| crystal | space group | functional | remark | maximum zone-center phonon frequency (no LO-TO splitting) [cm^-1] | experiment |
|---|---|---|---|---|---|
| defect chalcopyrite ZnIn2Te4 | - | HSE06 | without LO-TO splitting | 177 | highest zone-centre phonon 171 cm⁻¹ (far-infrared reflectivity) |
| Y2HgO4 | Fd-3m | r2SCANh | without LO-TO splitting | 560 | - |
| β-NaFeO2-type MgSiN2 | - | r²SCAN | without LO-TO splitting | 968 | highest zone-centre phonon 1026 cm⁻¹ (wurtzite-derived orthorhombic, powder, Raman) |
| orthorhombic MgZr2O5 | Cmcm | r²SCAN | without LO-TO splitting | 728 | - |
| cubic AgF | Pm-3m | PBE0 | without LO-TO splitting | 124 | AgF (NaCl structure, Fm-3m): zone-centre TO phonon 5.1 THz |
| tetragonal GeS2 | I-42d | r²SCAN | without LO-TO splitting | 404 | - |
| orthorhombic CuCrO4 | Cmcm | r2SCAN+U | without LO-TO splitting | 1026 | - |
| cubic ordered Mg0.75Cd0.25Te | P-43m | HSEsol | without LO-TO splitting | 274 | - |
| tetragonal Gd2Mo3O12 | P-42_1m | r²SCAN | without LO-TO splitting | 991 | - |
| tetragonal CuGa2AsS2 | I-4m2 | r²SCAN | without LO-TO splitting | 349 | - |
| rhombohedral AlVO3 | R-3 | r2SCAN+U | without LO-TO splitting | 739 | - |
| La3GaO6 | Cmc21 | r2SCAN+rVV10 | without LO-TO splitting | 644 | - |
| Ba2InSbO6 | Fm-3m | r2SCANh | without LO-TO splitting | 769 | - |
| monoclinic Y2Te4O11 | C2/c | r2SCANh | without LO-TO splitting | 808 | - |
| orthorhombic Ba2Ga6O11 | Pnnm | PBE0 | without LO-TO splitting | 814 | - |
| monoclinic Li2MnSnSe4 | Pc | r²SCAN | without LO-TO splitting | 344 | - |